Computed values

With DFT (PBEsol), we obtain for ScAgGa (No. 187) a D(E) averaged from about 0.2 eV below to about 0.2 eV above E_F of 0.718 states/eV per atom, a ⟨v_F⟩ of 4.431 10⁵ m/s, a Hill-averaged shear modulus G_H of 51.23 GPa, an isotropic Young's modulus in the Voigt–Reuss–Hill (VRH) scheme of 130.6 GPa, an elastic constant C11 of 196.5 GPa and an elastic constant C12 of 74.17 GPa. With DFT (r2SCAN), we obtain for Y₃Al (No. 221) a volume of 27 Å³/atom. Calculations on ordered Sn₂Se₀.₅S₂.₅ (No. 6) with r²SCAN+rVV10 yield a formation enthalpy of -0.5 eV per atom. With PET-OMAD-S (machine-learned potential), we obtain for Sr₄SnS₅ (No. 139) (remark: without LO-TO splitting) a highest-frequency Γ mode without LO–TO splitting of 266 cm-1. With DFT (PBEsol), we obtain for Ba₂Sb₃AsBi₂ (No. 1) a max. Γ phonon freq. (computed cell) of 180.9 cm-1 and an alloy formation enthalpy from the C2/m parent compounds BaAs₂Bi and BaSb₂Bi of 5.059 meV per atom. With SG4, we obtain for Pt2Si (P-62m) a volume of 14 Å³/atom. When Pt2Si (I4/mmm) is measured, the volume is 15.49 Å³/atom (diffraction). With hybrid DFT (HSE06), we obtain for Ag₂ScGaSe₂Te₂ (No. 5) a formation enthalpy of -0.7 eV per atom. Calculations on Mg3Hf2Ru (P4/mmm) with PET-OMat-S (machine-learned potential) yield a Hill-averaged shear modulus G_H of 25.78 GPa, an isotropic Young's modulus in the Voigt–Reuss–Hill (VRH) scheme of 68.08 GPa, an elastic constant C11 of 146.4 GPa, an elastic constant C12 of 34.02 GPa, an elastic constant C13 of 49.90 GPa and an elastic constant C33 of 59.36 GPa.